Sc₃PtGa₂Al₃ in P6̄2m, #189, (101̄0) surface, 17.3 Å slab
functional: DFT (PBEsol)
WF: 3.75 eV

ordered Sn₀.₄Si₀.₂Ge₀.₄ in C2/m, #12, (100) surface, 9.4 Å slab
functional: vdW-DF-cx
WF: 4.27 eV

Ca2Ga3Al, (010) film, about 9 Å thick (on the ordered crystal's own axes)
functional: r2SCAN-L
WF: 3.74 eV

Sc₄O in Pm3̄m, #221, hafnium-for-scandium substitution (12-fold site), 1/32 substitution
functional: DFT-LDA
density of states N(E) averaged over approximately E_F ± 0.4 eV: 1.382 states/eV per atom

FeCo4, (0001) film, about 8 Å thick ({111} on the underlying cubic axes), with Mn for the outermost Co
functional: WC
density of states N(E) averaged over approximately E_F ± 0.2 eV: 0.819 states/eV per atom
spin polarisation in the vicinity of the Fermi level: -57.44 %
maximum local spin moment: 3.953 μB

Sn₄S₃Se₄Te in Pm, #6, neutral antisite sulfur on the selenium sublattice (site 2 of 4), 24-atom host supercell, chemical potentials taken from the elemental phases
functional: r2SCAN+D3(BJ)
E_form: -0.22 eV

RuCo₆ in R3̄, #148, (101̄1) surface, 8.3 Å slab
functional: HSE06 hybrid DFT
WF: 4.38 eV

CoNi₃ in Imm2, #44, (100) surface, 3.7 Å slab
functional: DFT (PBEsol)
WF: 4.59 eV

SnGeSSe in P2₁/m, #11, two-dimensional crystal, 2-layer slab
functional: r2SCAN+rVV10
cleavage energy E_cl: 0.43 J m-2

Cs₂Cd₂SPo₂ in C2/m, #12, (010) surface, 7.1 Å slab
functional: HISS
calculated direct band gap: 2.333 eV

SrCaAu₂Sn₂ in P3̄m1, #164, (112̄0) surface, 9.6 Å slab
functional: DFT (PBEsol)
WF: 3.90 eV

ordered Ta₀.₈Nb₀.₂Mo in P4/mmm, #123
functional: DFT (PBEsol)
remark: without LO-TO splitting
highest-frequency Γ mode without LO–TO splitting: 255 cm⁻¹

ScSeCl in Pmmn, #59, two-dimensional crystal, 1-layer
functional: PET-MAD-S 1.6+D3(BJ) (machine-learned potential)
heat of formation: -2.16 eV atom⁻¹

RaCrS2 in P4/nmm
functional: DFT (PBEsol)
heat of formation: -1.25 eV atom⁻¹

In3Ga4AlSb8 in Pm, neutral In-on-Ga antisite (site 4 of 4), 32-atom cell, from the pure elements
functional: HSE06 hybrid DFT
remark: doubtful: it includes the strain energy of another functional's geometry
E_form: 0.09 eV

SrHSBr in P6₃mc, #186, (112̄0) surface, 9.3 Å slab
functional: HSE12s
CBM depth below vacuum: 2.08 eV

YZnPS in R3̄m, #166, two-dimensional crystal, 1-layer
functional: rVV10
VBM depth below vacuum: 6.29 eV

Sc2Zr2Ag in I4/mmm, neutral Zr vacancy, 25-atom cell, from the pure elements
functional: DFT (PBEsol)
E_form: 2.31 eV

Hf₅ZrC₄N₂ in P3m1, #156
functional: r2SCAN meta-GGA
a: 3.265 Å
c lattice constant: 16.00 Å

V₅W₄Ru in P4/mmm, #123
functional: SevenNet-0 (machine-learned potential)
elastic tensor component C44: 16.12 GPa
Voigt-Reuss-Hill Poisson ratio ν_VRH: 0.442
polycrystalline P-wave velocity: 4.637 km/s
shear sound speed (polycrystalline): 1.494 km/s
θ_D^el: 208.2 K

ordered In₀.₅Ga₀.₅F₃ in R3̄, #148, (112̄0) surface, 12.9 Å slab
functional: DFT (PBEsol)
VBM depth below vacuum: 9.73 eV

YNi4Sb2 in P42/mnm, (100) surface, 11.1 Å film
functional: DFT (PBEsol)
remark: doubtful: the cells may differ in a second way, such as a distortion that only some of them made, so their differences needn't come from the stated change
surface formation energy: 1.34 J m-2

Cu₂ZnSiS₂Se₂ in Fmm2, #42, boron-for-silicon substitution, 1/4 substitution
functional: HSE06 hybrid DFT
remark: doubtful: it includes the strain energy of another functional's geometry
substitutional energy: 1.77 eV

ordered GaP₀.₈₇₅As₀.₁₂₅ in R3, #146
functional: HISS
calculated width of the largest electronic gap close to E_F: 0.964 eV
calculated HOMO-LUMO gap: 0.964 eV

Ca₄AlGa₃As₄O₄ in Cm, #8
functional: HISS
m_h* (harmonic average over directions): 0.248 m_0

rhombohedral LaCuO₃, aluminum-for-copper substitution, 1/8 substitution
functional: PET-MAD-S 1.6 (machine-learned potential)
substitutional energy: -6.01 eV

CoAl₂ in P4/mmm, #123, cadmium-for-aluminum substitution, 1/16 substitution
functional: r2SCAN meta-GGA
a: 4.112 Å
c lattice constant: 2.641 Å
⟨d⟩ from the doped site to its 10 NNs: 2.723 Å
change in cell volume per atom: 1.759 %

Mn₂Pt₅Zn in Pbam, #55, (100) surface, 8.1 Å slab
functional: HSE06 hybrid DFT
WF: 4.52 eV

BaCu₃InS₄ in Ama2, #40, cadmium-for-indium substitution, 1/4 substitution
functional: AM05
calculated width of the largest electronic gap close to E_F: 1.087 eV
calculated HOMO-LUMO gap: 0.000 eV
experiment: undoped BaCu3InS4 (Ama2): band gap 2.02 eV (UV-vis diffuse reflectance)

YScCSe in P6₃mc, #186, (112̄0) surface, 3.6 Å slab
functional: r2SCAN meta-GGA
VBM depth below vacuum: 4.00 eV

HfZr₂Rh₂NiAl₃ in Cm, #8, neutral vacancy on the rhodium sublattice, 27-atom host supercell, chemical potentials taken from the elemental phases
functional: MACE-MPA-0 (machine-learned potential)
E_form: 2.71 eV

CoAl₂TeO₈ in Cmmm, #65
functional: r2SCAN meta-GGA
heat of formation: -2.01 eV atom⁻¹